Crystal; Symmetry; Case; Method; Remark; Result; measured
FePt6Ni; P4/mmm, no. 123; -1% biaxial strain in the (001) plane; SCAN+rVV10; -; "density of states within about 0.2 eV of the Fermi level 0.797 states/eV per atom; largest spin moment on one atom 3.485 μB"; -
PbScAuSe3; P2_1/m, no. 11; on the lattice of BaScAuSe3; DFT (PBEsol); -; theoretical band gap 0.00 eV; -
GeO2; Pbca, no. 61; -; r2SCAN meta-GGA; -; mean electron effective mass 0.26 electron masses; -
Pb2FeTaO6; P4/mmm, no. 123; -; mBEEF; "not the ground state; doubtful: the k-mesh, or the interpolation on it, may be too coarse"; largest spin moment on one atom 4.127 μB; Pb2FeTaO6 (alloy, R3m): ordered moment 3.08 μB (for Fe, 10 K, neutron powder diffraction)
ordered Mg0.5Zn0.5O; Pna2_1, no. 33; -; r2SCAN meta-GGA; -; volume 11.8 Å³ per atom; -
VPdCoNi; Pmmm, no. 47; -; r2SCAN meta-GGA; -; formation energy -0.05 eV per atom; -
Hf4Ru5Ga; P4/mmm, no. 123; -; DFT (PBEsol); -; "elastic constant C33 406.2 GPa; elastic constant C44 82.22 GPa; Poisson's ratio (Hill average) 0.291; longitudinal speed of sound in a polycrystal 5.125 km/s; transverse speed of sound in a polycrystal 2.782 km/s; elastic Debye temperature 367.4 K"; -
Hf2Ti2N; Cmmm, no. 65; -; HSE06 hybrid DFT; -; theoretical band gap 0.00 eV; -
akimotoite (MgSiO3); -; -1.5% uniaxial strain along [1-100]; DFT (PBEsol); -; mean electron effective mass 0.39 electron masses; -
Pb4SnSe4Te; R3m; -; HSE06 hybrid DFT; -; theoretical smallest direct gap 0.508 eV; Pb4SnSe4Te (alloy, Fm-3m): band gap 0.14 eV (300 K, handbook value)
Fr3KBr4; Cmmm, no. 65; -; v2-sregTM; doubtful; hole mass (harmonic mean over directions) 1.537 m_e; -
B2NSb; -; isolated sheet, +2.25% biaxial strain in its plane; DFT-LDA; -; lowest optical phonon at the zone centre (negative if imaginary) 139.4 cm⁻¹; -
Ta2TiWCo8; P-4m2; -; r2SCAN meta-GGA; -; formation energy -0.10 eV per atom; -
ReAu3Cu; C2/c, no. 15; -3% biaxial strain in the (100) plane; DFT (PBEsol); doubtful: the cells may differ in a second way, such as a distortion that only some of them made, so their differences needn't come from the stated change; "density of states within about 0.2 eV of the Fermi level 0.873 states/eV per atom; spin polarisation near the Fermi level 0.30 %; largest spin moment on one atom 0.799 μB; energy relative to the unstrained cell 10.42 meV/atom; mean in-plane stress, positive in tension -5.480 GPa"; -
FeCoSi; Pnma, no. 62; at 10 GPa; DFT (PBEsol); doubtful: the cells may be in different spin or electronic states, so their differences needn't come from the stated change; change in volume -4.883 %; -
Hf2Zr2SSe7; P3m1; -; r2SCAN meta-GGA; -; theoretical smallest direct gap 1.391 eV; -